Q: What does LDA give for CdMg6Se8Zn in #65?
A: The a is 7.641 angstrom, the b lattice parameter is 21.67 angstrom, the lattice parameter c is 3.810 angstrom, the mass density is 5.030 g/cm3, the avg. NN distance rNN is 2.680 angstrom and the shortest bond length from Zn to its first coordination sphere is 2.608 angstrom.

Task: estimate the LDA result for Nb3P4Ta in #5 (-1% uniaxial strain along [100]).
Answer: elastic strain energy 1.931 meV atom⁻¹ and uniaxial tensile stress (negative in compression) -4.009 GPa

Task: estimate the PBEsol result for a sheet of SnSSe (remark: doubtful).
Answer: electron affinity χ 5.28 eV

Task: estimate the PBE result for a 2D form of Pt3S5Se (remark: doubtful).
Answer: ionization energy 6.34 eV

Task: estimate the PBEsol result for Sr6CN2Te in P4/mmm.
Answer: mass density 4.546 g/cm3, avg. NN distance rNN 2.705 angstrom, a 5.010 angstrom, lattice parameter c 10.09 angstrom and mean distance d_avg of the 12 nearest atoms from the Te site 3.704 angstrom

Task: estimate the PBE+D3(BJ) result for Zn2SSe in P3m1 (+1% biaxial strain in the (0001) plane).
Answer: conduction-band effective mass 0.15 mₑ

Q: What does PBE give for O6ScSr2Ta in #38 (remark: doubtful: it includes the strain energy of another functional's geometry)?
A: The heat of formation is -3.19 eV per atom.

Task: estimate the r2SCAN result for TiO2 (titanium(IV) oxide) in #152 (remark: without LO-TO splitting).
Answer: maximum zone-center phonon frequency (no LO-TO splitting) 957 1/cm
Experimentally, TiO2 (rutile, P42/mnm) has a highest zone-centre phonon of 826 cm⁻¹ (B2g, highest Raman-active mode).

Q: What does LDA give for trigonal Te in P3121?
A: The arithmetic mean of the Voigt and Reuss shear moduli is 25.10 GPa, the Hill-averaged Young's modulus is 62.25 GPa, the C11 is 59.66 GPa, the C12 is 15.15 GPa, the C13 is 35.79 GPa and the C33 is 89.34 GPa.
As measured, it has a shear modulus of 16 GPa (trigonal), a Young's modulus of 41 GPa, a C11 of 32.57 GPa (trigonal, single crystal, 298 K), a C12 of 8.45 GPa (single crystal), a C13 of 24.9 GPa (trigonal, single crystal, constant electric field) and a C33 of 70 GPa (trigonal, single crystal).

Q: What does PBEsol give for a sheet of Mo2S3Se (-1.5% uniaxial strain along a shortest lattice vector)?
A: The theoretical Eg (direct) is 1.738 eV.

Task: estimate the r2SCAN result for CdMg3S3Te in #156.
Answer: conduction-band effective mass 0.24 mₑ

Q: What does GW (G₀W₀@PBE) give for B3O6Sb in #5?
A: The theoretical electronic band gap is 5.90 eV.

Task: estimate the LDA result for Mg3Pb5Se2Te6 in #8.
Answer: mass density 6.617 g/cm3, avg. NN distance rNN 2.862 angstrom, a 7.507 angstrom, b lattice parameter 4.347 angstrom, lattice parameter c 31.38 angstrom and lattice angle β of the conventional cell 94.87 deg

Task: estimate the HSE06 result for AlInO3 in #161.
Answer: theoretical Eg (direct) 4.134 eV

Q: What does SCAN give for FeMnNi2 in #25 (-3.6% uniaxial strain along [100], other dimensions held) (remark: doubtful: the result may owe much to the strain of another method's geometry)?
A: The density of electronic states g(E) within roughly 0.4 eV on either side of the Fermi level is 0.822 states/eV per atom, the spin polarization around the Fermi energy is -11.76 % and the max. atomic spin moment ms is 2.892 μB.

Task: estimate the PBE result for Pb2ZrTiO6 (lead zirconate titanate 50/50) in #107.
Answer: theoretical electronic band gap 2.13 eV